Computed values

ordered Sb2Se0.5Te2.5 [P2/m] by HSE06+D3(BJ) => calculated bandgap energy 0.3 eV
hafnium boride Hf2B3 [Cmcm], (100) surface plane, film 6.9 angstroms in thickness by hybrid DFT (HSE06) => calculated bandgap energy 0.0 eV
half-Heusler TmNiSb by DFT (r2SCAN) => calculated bandgap energy 0.0 eV [measured: band gap 0.26 eV (polycrystal, 97% dense, Arrhenius fit of the intrinsic resistivity above 750 K)]
potassium lithium vanadium oxide KLi2VO4 [I-42m] by PBE0 => calculated bandgap energy 6.4 eV
Y2GeSb [Cmcm] by DFT (PBEsol) => calculated bandgap energy 0.0 eV
hafnium tantalum vanadium carbide HfTaVC2 [R3m], (11-20) surface plane, film 9.3 angstroms in thickness by HSE03 => calculated bandgap energy 0.0 eV
Yb-Hg compound YbHg [Pm-3m], (110) surface plane, film 15.6 angstroms in thickness by MS-PBEl (remark: 4f levels left out) => calculated bandgap energy 0.0 eV
titanium vanadium sulfide TiVS2 [P-31m] by DFT (LDA) => calculated bandgap energy 0.0 eV
tantalum niobium germanide Ta2NbGe2 [P4/mbm] by DFT (r2SCAN) => calculated bandgap energy 0.0 eV
Lu2Cu2SrPbSe6 [Amm2] by HISS => calculated bandgap energy 2.5 eV
CoAg2Al2 [R3m], (11-20) surface, 8.4 Å film by hybrid DFT (HSE06) => calculated bandgap energy 0.0 eV
hafnium zirconium titanium nitride Hf2ZrTiN4 [P3m1], (11-20) surface plane, film 7.7 angstroms in thickness by SOGGA => calculated bandgap energy 0.0 eV
Mg-Ni-In compound MgNi2In4 [R-3m], (10-11) surface plane, film 3.7 angstroms in thickness by DFT (PBEsol) => calculated bandgap energy 0.0 eV
Nb-W-Mo compound NbW3Mo6 [P21/m], (010) surface plane, film 8.9 angstroms in thickness by DFT (r2SCAN) => calculated bandgap energy 0.0 eV
ordered NbW0.5Mo0.5 [Fm-3m], (110) surface plane, film 4.5 angstroms in thickness by BEEF-vdW => calculated bandgap energy 0.0 eV
strontium cobalt platinum oxide Sr2CoPtO6, (100) surface slab, approx. thickness 8 Å, S instead of the outermost O by DFT (LDA) => calculated bandgap energy 0.0 eV